First-principles data

Fe6O5F7 (#5); r2SCAN+U; volume 11.2 Å³ per atom
Ag2Au7 (#189); r²SCAN; volume 17.6 Å³ per atom
Sc2Ni9Al (#123); r²SCAN; volume 11.9 Å³ per atom
VCu4Zn5 (#123); r²SCAN; volume 12.7 Å³ per atom
Ba2Sr5 (#12); r²SCAN; volume 58.3 Å³ per atom
Sc2Mn4Ga3C3 (#15); r²SCAN; volume 12.4 Å³ per atom
SrCu11 (I41/amd); r²SCAN; volume 13.7 Å³ per atom
RbAgBiF5 (#15); r²SCAN; volume 19.8 Å³ per atom
C14H11Cl2NO (#2); r2SCAN+rVV10; volume 10.3 Å³ per atom
Sr(NO3)2 (Fdd2); r²SCAN; volume 13.4 Å³ per atom; vs lab value: Sr(NO3)2 (Pa-3): volume 13.09 Å³/atom (diffraction)
Zr6RhSb2 (P-62m); r²SCAN; volume 21.8 Å³ per atom
La2AgCuO2Te2 (#115); r²SCAN; volume 21.5 Å³ per atom
Nb10Si6B (P-31m); r²SCAN; volume 15.4 Å³ per atom
Cs3Mo2Cl9 (P63/mmc); r2SCAN+U+rVV10; volume 29.2 Å³ per atom; vs lab value: volume 29.37 Å³/atom (diffraction)
SrVH2O (#140); r²SCAN; volume 11.3 Å³ per atom
NaSrScF6 (#163); r²SCAN; volume 15.5 Å³ per atom
Cs2BaCu2F7 (#139); r2SCAN+U; volume 17.1 Å³ per atom
Au4PbP10 (#160); r²SCAN; volume 20.6 Å³ per atom
C14H4N2O8Zn2 (#136); r2SCAN+rVV10; volume 16.5 Å³ per atom
Bi2O3 (bismuth oxide) (#164); r²SCAN; volume 15.3 Å³ per atom; vs lab value: Bi2O3 (P-421c): volume 16.88 Å³/atom (diffraction)
Sc4AuC2Sb (#187); r²SCAN; volume 17.4 Å³ per atom
Ca8Ag2Ga (#8); r²SCAN; volume 34.1 Å³ per atom
CsTl2AsCl6 (#148); r2SCAN+rVV10; volume 32.7 Å³ per atom
FrFe2Te3 (#63); r2SCAN+rVV10; volume 33.5 Å³ per atom